Calculations on Cs4GeP4Se12 (Pca21, no. 29) with vdW-DF-cx yield a formation energy of -0.57 eV per atom.
Calculations on orthorhombic ZnGeN2 (Pna21) with vdW-DF-cx yield a formation energy of -0.33 eV per atom.
Calculations on CdTm2S4 (Fd-3m, no. 227) with HSE06+D3 yield a formation energy of -1.94 eV per atom.
With revPBE+D3, we obtain for monoclinic lanthanum dititanate a formation energy of -3.29 eV per atom.
Calculations on Rb5Li6B11O22 (C2) with vdW-DF3-opt2 yield a formation energy of -2.48 eV per atom.
With rVV10, we obtain for Sn3Ce (Pm-3m, no. 221) a formation energy of -0.52 eV per atom. Experimentally, Sn3Ce (Pm-3m) has a formation enthalpy of -234.4 kJ/mol, or -0.6073 eV/atom (powder, direct calorimetry).
With vdW-DF-cx, we obtain for Ag2In2GeSe6 (Cc) a formation energy of -0.31 eV per atom.
With HSEsol, we obtain for Y3Fe5O12 (Ia-3d) a formation energy of -2.59 eV per atom. As measured, it has a formation enthalpy of -4980 kJ/mol (cubic garnet, powder, 298 K, oxide melt drop solution calorimetry).
With revPBE, we obtain for t-sodium tetrathiophosphate a formation energy of -0.85 eV per atom.
With rVV10, we obtain for alpha-ThC2 (C2/c) a formation energy of -0.30 eV per atom. When it is measured, the formation enthalpy is -117.2 kJ/mol (monoclinic, 298 K).
With HSEsol, we obtain for calcite-type manganous carbonate a formation energy of -1.81 eV per atom. Experimentally, it has a formation enthalpy of -894.1 kJ/mol, or -1.853 eV/atom (rhodochrosite, 298.15 K).
Calculations on Au3Ho (Pmmn, no. 59) with optB86b-vdW yield a formation energy of -0.77 eV per atom.